Calculated properties

At the PET-MAD-S 1.6 (machine-learned potential) level, Li₂CaAg₂P₂ (R3̄m) (-0.8% isotropic strain within the (101̄0) plane) shows an atomic volume of 17.3 Å³ per atom.
According to BLYP, Zr3Ni4Ge2Si2 (Immm) (+3% biaxial strain in the (010) plane) has a N(E) within ~0.4 eV of E_F of 0.448 states/eV per atom.
At the MACE-MPA-0 (machine-learned potential) level, Ni₇Pt₂ (P6̄2m) shows a frequency of the lowest Γ-point optical mode (negative values denote imaginary frequencies) of 52.61 cm^-1.
According to r2SCAN meta-GGA, IrNiCu₂ (C2/m) (-2% isotropic strain within the (100) plane) has a largest Ni–ligand distance in the first coordination shell of 2.621 Å and a relative change in the (100) interplanar spacing of 1.502 %.
At the r2SCAN meta-GGA level, Nb3MoSi2 (Fmm2) shows a heat of formation of -0.54 eV/atom.
According to MACE-MPA-0 (machine-learned potential), YMnCuP₂ (I4̄m2) (remark: not the ground state; without LO-TO splitting) has a highest optical phonon frequency at Γ of 260 cm^-1.
According to optB88-vdW, Mg₃La₃IrPd₂ (P6̄2m) has a N(E) within ~0.2 eV of E_F of 0.697 states/eV per atom.
Measurements on GeBr4 (P21/c) at ambient pressure find a volume of 34.68 Å³/atom (93 K, diffraction). According to rVV10, tetrabromogermane (GeBr₄) (I4̄2m) (under 1.5 GPa pressure) has an atomic volume of 29.9 Å³ per atom.
At the TPSS level, In₃Al₂B₂N₇ (I4mm) shows a N(E) within ~0.4 eV of E_F of 0.143 states/eV per atom.
At the r2SCAN+rVV10 level, Nb₅Ni₂ (I4/mmm) shows a N(E) within ~0.2 eV of E_F of 0.975 states/eV per atom.
According to r2SCAN meta-GGA, TiBi (P6₃/mmc) (P63/mmc starting geometry) has a heat of formation of -0.13 eV/atom.
At the MACE-MPA-0 (machine-learned potential) level, Ca₈Bi₃SbO₂ (Amm2) shows a frequency of the lowest Γ-point optical mode (negative values denote imaginary frequencies) of 59.37 cm^-1.
At the PBEsol+DMFT level, TaNb₂Si₆ (I2₁2₁2₁) (I212121 ordering, 67% unlike pairs) shows a largest long-lived d-shell local moment in the paramagnetic state of 0.094 μB, a maximum short-time (τ = 0) d-shell moment of 1.710 μB and a ratio of the quasiparticle effective mass to the band mass of 1.045.
According to PBEsol+D3(BJ), NaAg2AlH6 (Fm-3m) (remark: doubtful: it includes the strain energy of another functional's geometry) has a heat of formation of 0.35 eV/atom.
According to PET-MAD-S 1.6+D3(BJ) (machine-learned potential), ordered Sn₀.₇₅Ge₀.₂₅SSe (P2/m) has a heat of formation of -0.44 eV/atom.
According to CHGNet 0.3.0 (machine-learned potential), Ag₃Cd₂AsO₆ (C2/m) has an atomic volume of 14.8 Å³ per atom.
According to TM, Sr₇Bi₃O₂ (I4/mmm) has a calculated band gap E_g of 0.00 eV.
At the rev-vdW-DF2 level, aluminium monotelluride (AlTe) (C2/m) (lattice fixed to that of GaTe) shows a calculated smallest direct gap of 1.395 eV.
At the SevenNet-0 (machine-learned potential) level, ScPtPd₂ (P4/mmm) shows a frequency of the lowest Γ-point optical mode (negative values denote imaginary frequencies) of 77.26 cm^-1.
At the vdW-DF-C09 level, In₈N₃As₄Sb (P3m1) (remark: doubtful: it includes the strain energy of another functional's geometry) shows a heat of formation of 0.06 eV/atom.
At the DFT (PBEsol) level, Ba₂ZnSeO₆ (Fm3̄m) (+1.2% uniaxial deformation along [001]) shows a strain energy of 0.281 meV per atom and a stress along the uniaxial loading direction (positive for tension) of 0.758 GPa.
According to DFT (PBEsol), tantalum monoarsenide (TaAs) (Fm3̄m) has a bulk modulus of 170 GPa.
At the DFT (PBEsol) level, CsCl-type TiAu (remark: without LO-TO splitting) shows a highest optical phonon frequency at Γ of 137 cm^-1.
According to OFR2, HfRhGa (P6̄2m) has an atomic volume of 16.2 Å³ per atom.